Simulation summary

With PBEsol, we obtain for monoclinic SnMg$_{2}$GeO$_{6}$ (Cm) (biaxial ε$_{∥}$ = -1%, (100) plane) a theoretical band gap of 0.42 eV.
With PBE0@PBE, we obtain for rhombohedral SnGe$_{2}$N$_{4}$ (R3m) a theoretical band gap of 2.47 eV.
With PW91, we obtain for trigonal intermetallic TiCo$_{2}$Cu (P3m1) a theoretical band gap of 0.00 eV.
With rev-vdW-DF2, we obtain for trigonal NbSiC$_{2}$ (P3m1) a theoretical band gap of 0.00 eV.
In the lab, In0.5Ga0.5N (alloy, wurtzite, P63mc) shows a band gap of 1.75 eV (film, 295 K, optical absorption). Calculations on trigonal InGaN$_{2}$ (indium gallium nitride) (P3m1) (biaxial ε$_{∥}$ = +1%, (0001) plane) with HSE06@PBE yield a theoretical band gap of 1.32 eV.
With r2SCAN, we obtain for Al2InAs (P63/mmc) (at 2 GPa) a theoretical band gap of 0.00 eV.
Calculations on trigonal Al$_{2}$PAs (P3m1) (-1.6% [0001] uniaxial strain) with HSE06@PBE yield a theoretical band gap of 2.35 eV.
Experimentally, unstrained FeP2 (C18, Pnnm) has a band gap of 0.4 eV. Calculations on marcasite-type iron diphosphide (under biaxial strain of +4.5% in the (001) plane, other dimensions fixed) with LDA yield a theoretical band gap of 0.18 eV.
Calculations on orthorhombic K$_{2}$PbWF$_{12}$ (potassium lead tungsten fluoride) (Cmmm) with LDA yield a theoretical band gap of 2.36 eV.
With GLLB-SC, we obtain for trigonal Mo$_{2}$SSe$_{3}$ (P$\bar{3}$m1) a theoretical band gap of 0.73 eV.
With AM05, we obtain for trigonal FeCu$_{2}$SSe$_{2}$ (P3m1) (+2% [11$\bar{2}$0] uniaxial strain) a theoretical band gap of 0.00 eV.
In the lab, ZnSe0.5Te0.5 (alloy, F-43m) at ambient pressure shows a band gap of 2.12 eV. With HSE06, we obtain for hexagonal Zn$_{2}$TeSe (P$\bar{6}$m2) (under 3 GPa pressure) a theoretical band gap of 0.57 eV.